Compound	Symmetry	System	Functional	Remark	Result	experiment
W-Al compound WAl5	R32	+3.6% strain along [1-100], no Poisson relaxation	PET-MAD-S 1.6 (machine-learned potential)	-	energy relative to the unstrained cell 10.91 meV/atom; uniaxial stress, positive in tension 6.060 GPa	-
RbMg4As3	P4/mmm	on the lattice of RbMg4Sb3	r2SCAN	-	mean distance to the nearest neighbour 2.900 Å; mean distance from the As site to its first shell of neighbours 2.782 Å	-
lithium silver aluminum oxide LiAg2Al3O6	C2/m	in the LiAg2Ga3O6 lattice	r2SCAN	-	static dielectric constant 11	-
chalcopyrite BeSiN2	-	-0.75% equibiaxial strain in (100)	r2SCAN	-	volume 8 Å³ per atom	unstrained BeSiN2 (Pna21): volume 8.36 Å³/atom (diffraction)
Ta-Au-Cu-Zn compound TaAuCuZn	F-43m	-	PBEsol	-	lowest optical phonon at the zone centre (negative if imaginary) 122.4 cm⁻¹	-
silver copper scandium sulfide AgCuSc2S4	I-42m	-	HSE06	-	formation energy -1.3 eV per atom	-
Zn5SSe3Te	R3m	-	r2SCAN+rVV10	-	mean electron effective mass 0.14 electron masses	-
TaTiGe2Si2	C2/m	-	r2SCAN	-	density of states within about 0.2 eV of the Fermi level 0.449 states/eV per atom; Drude plasma energy (mean over directions) 5.268 eV; resistivity times mean free path, ρλ (mean over directions) 11.60 10⁻¹⁶ Ω m²	-
PdPt3	I4/mmm	on the lattice of PdCu3	HSE06	-	lowest optical phonon at the zone centre (negative if imaginary) 140.1 cm⁻¹	-
SbSO	I4/mmm	-	MACE-MPA-0 (machine-learned potential)	-	volume 18 Å³ per atom	-
Ca2NI	P63/mmc	under an applied pressure of 1.5 GPa	r2SCAN	-	volume 22 Å³ per atom	-
Re2S3Se	Pm	-	rVV10	-	density of states within about 0.2 eV of the Fermi level 0.315 states/eV per atom	-
scandium niobium sulfide ScNbS4	P2/c	-	MVS	-	hole mass (harmonic mean over directions) 0.279 m_e	-
TlSbF6	C2/m	-0.5% equibiaxial strain in (001)	PBEsol	-	longest distance from Sb to its first shell of neighbours 1.911 Å	-
MgTa2O6	P42/mnm	+0.8% uniaxial strain along [110]	PBEsol	without LO-TO splitting	highest zone-center phonon frequency 870 cm⁻¹	-
Ga4Al2N4SbP	Cm	+1.5% equibiaxial strain in (100)	SOGGA	-	volume 15 Å³ per atom	-
V-Ru compound V2Ru	I4/mmm	-	r2SCAN	-	elastic Debye temperature 511.4 K	-
potassium tantalum oxide K3TaO8	I-42m	-	PBE0@PBE	-	computed smallest direct gap 6.551 eV	-
aluminum indium telluride AlIn3Te4	Pm-3m	-	HSE06	-	volume 29 Å³ per atom	-
magnesium mercury telluride Mg3HgTe4	P-43m	under an applied pressure of 2 GPa	WC	-	volume 32 Å³ per atom	-
HfVS2Te2	P-3m1	on the lattice of HfSnS2Te2	optB88-vdW	-	net magnetic moment 0.2 μB per atom	-
BAl2N3	Cc	-	r2SCAN	-	volume 9 Å³ per atom	-
niobium molybdenum nitride NbMoN	P4/nmm	-2% equibiaxial strain in (001)	r2SCAN+rVV10	-	volume 12 Å³ per atom	-
zirconium carbide Zr3C2	R-3m	-	PBEsol	-	resistivity at 300 K 19 μΩ cm	-